First-principles data

CrB2 (R-3m), -2.4% biaxial strain in the (10-10) plane by OFR2 => mean atomic volume 7.5 Å^3/atom [observed: unstrained CrB2 (P6/mmm): volume = 7.82 Å³/atom (diffraction)]
Rb4HfS4 (I-42m) by DFT (PBEsol) => mean atomic volume 43.9 Å^3/atom
Ba2Li6In (P-3m1), +3% uniaxial strain along [0001] by r2SCAN+D3(BJ)-ATM => mean atomic volume 28.9 Å^3/atom
HfMo3N4 (C2/m) by DFT (PBEsol) => mean atomic volume 10.2 Å^3/atom
ordered PbHf0.6Ti0.4O3 (R3m), at 5 GPa by SevenNet-0+D3(BJ) (machine-learned potential) => mean atomic volume 13.1 Å^3/atom
ZrPdSi (Pnma), +4.5% biaxial strain in the (001) plane by PET-MAD-S 1.6 (machine-learned potential) => mean atomic volume 17.4 Å^3/atom
Y3C (R-3m) by r2SCAN meta-GGA => mean atomic volume 25.8 Å^3/atom
Sc2RePt3Si4 (P-4m2) by DFT (PBEsol) => mean atomic volume 16.2 Å^3/atom
C8H6Se2 (P2_1/c), at 1.5 GPa by HSE06+D3(BJ) => mean atomic volume 10.8 Å^3/atom
Na2MgZrSeS3 (C2/m), C2/m order with 50% unlike pairs by HSE06 hybrid DFT => mean atomic volume 20.9 Å^3/atom
Pd6SbTe2 (I4mm), +1% biaxial strain in the (001) plane by HSE06 hybrid DFT => mean atomic volume 19.2 Å^3/atom
YScN2 (C2) by DFT (PBEsol) => mean atomic volume 12.7 Å^3/atom
In6N2P3Sb (Pm) by DFT-LDA => mean atomic volume 22.6 Å^3/atom
chalcopyrite CuInS2, at 1.5 GPa by DFT (PBEsol) => mean atomic volume 20.4 Å^3/atom [observed: CuInS2 (I-42d) at ambient pressure: volume = 21.04 Å³/atom (diffraction)]
Ga2Al2N3P (Cm), -1% uniaxial strain along [001] by DFT (PBEsol) => mean atomic volume 12.9 Å^3/atom
Ag2MnSiS4 (I-42m), spins parallel by LDA+U => mean atomic volume 20.3 Å^3/atom